First-principles data

tetragonal Mg4PdTl (space group I422) by PBEsol => K_0 56 GPa
La2S3 (space group Pnma) by HISS => V/N 25.0 Å3/atom; vs expt.: volume 25.78 Å³/atom (diffraction)
tetragonal Pb2FeNbO6 (space group P4/mmm) by HSE06 (remark: doubtful) => calculated electronic band gap 1.28 eV; vs expt.: PbFe0.5Nb0.5O3 (perovskite, Cm): band gap 2.67 eV (ceramic)
rhombohedral Hf2CS (space group R-3m) by PBEsol => density of states within about 0.2 eV of the Fermi energy 0.319 states/eV per atom, mean carrier speed at the Fermi energy 4.291 10⁵ m/s, G_VRH 107.8 GPa, aggregate Young's modulus Y (VRH) 269.0 GPa, polarization-averaged intraband plasma energy 3.712 eV, intraband plasma frequency ω_p (E ∥ ab) 4.362 eV
MgBi2F12 (space group P-1) by LDA => effective mass of electrons 0.70 m0
Hf6NiAl2 (space group P-62m) by HSE12s => density of states within about 0.2 eV of the Fermi energy 0.653 states/eV per atom
rhombohedral MgSc2Se4 (space group R-3m) by r2SCAN+D3(BJ) (remark: doubtful) => effective mass of electrons 1.85 m0
orthorhombic Ca2Mn4PbGe3 (space group Amm2) by PET-OMat-S (machine-learned potential) => V/N 19.0 Å3/atom
Sr2CuInO3S (space group P4/nmm) by r2SCAN+D3(BJ)-ATM (remark: without LO-TO splitting) => highest Γ-point phonon frequency 666 cm^-1
monoclinic Ca2PbBr6 (space group C2/m), -1.2% equibiaxial strain in (001) by rVV10 => V/N 33.2 Å3/atom
LaYSn2 (space group Amm2) by PBEsol => V/N 28.9 Å3/atom
Li4BaSb2 (space group R-3m) by r2SCAN => calculated electronic band gap 0.86 eV
orthorhombic FeNbO4 (space group Pnc2) by Hartree-Fock (remark: not the ground state) => min. optical phonon freq. at Γ (imag. as negative) 167.5 cm^-1
orthorhombic RuCo5 (space group Cmmm) by OFR2 => magnetic moment 1.61 Bohr magnetons per atom
Ta3Ge5As (space group C2) by r2SCAN+SOC => V/N 16.1 Å3/atom
hexagonal PbAt2 (space group P63mc), ε_[11-20] = +1.2%, uniaxial by r2SCAN+rVV10 => min. optical phonon freq. at Γ (imag. as negative) 13.45 cm^-1
orthorhombic ordered Sc0.5Al0.5N (space group Pmmn) by rev-vdW-DF2 => calculated electronic band gap 0.84 eV
trigonal AsNO (space group P32) by r2SCAN+D3(BJ) => mean electronic dielectric constant ε_∞ 4.137, direction-averaged n(0) 2.034, optical anisotropy Δn (n_e − n_o) 0.063
SmCu2Ge2 (space group I4/mmm) by HSE06 (remark: not the ground state) => V/N 18.2 Å3/atom
rhombohedral Na3AuS2 (space group R-3c) by PET-OMat-S (machine-learned potential) => V/N 24.0 Å3/atom; vs expt.: volume 23.31 Å³/atom (diffraction)
tetragonal Mg2AuGaS4 (space group I-42m) by r2SCAN => min. optical phonon freq. at Γ (imag. as negative) -33.42 cm^-1, mean electronic dielectric constant ε_∞ 5.469, direction-averaged n(0) 2.339, optical anisotropy Δn (n_e − n_o) -0.150
orthorhombic TaNbCN (space group Imm2) by LDA => V/N 10.8 Å3/atom
BaSr2ZrAl2O9 (space group P-3m1), -0.5% biaxial strain in the (0001) plane by r2SCAN => out-of-plane strain normal to (0001) 0.360 %
LiReCl6 (space group C2/m) by BEEF-vdW => formation energy -1.00 eV/atom
Fe2P-type Pd2Si by r2SCAN => formation energy -0.69 eV/atom; vs expt.: formation enthalpy -240.2 kJ/mol
trigonal Ge3S2Se2Te2 (space group P3m1) by r2SCAN+rVV10 => density of states within about 0.2 eV of the Fermi energy 0.500 states/eV per atom
tetragonal MgTa2Sn (space group P4/mmm) by SCAN => density of states within about 0.2 eV of the Fermi energy 0.392 states/eV per atom, mean carrier speed at the Fermi energy 4.772 10⁵ m/s
tetragonal In5AlN6 (space group P-4m2) by TPSSh => calculated electronic band gap 0.53 eV
rhombohedral BaZrS3 (space group R-3c) by r2SCANh => calculated direct band gap 1.795 eV; vs expt.: BaZrS3 (distorted perovskite, Pnma): band gap 1.7 eV (powder, photoluminescence and diffuse reflectance)
tetragonal Zr4CoPd (space group P4/mmm) by EAM (force field) => min. optical phonon freq. at Γ (imag. as negative) 82.43 cm^-1
KYS2 (space group R-3m) by PBEsol (remark: without LO-TO splitting) => highest Γ-point phonon frequency 269 cm^-1
trigonal Ti2SnO6 (space group P-31m) by SevenNet-l3i5 (machine-learned potential) => formation energy -2.52 eV/atom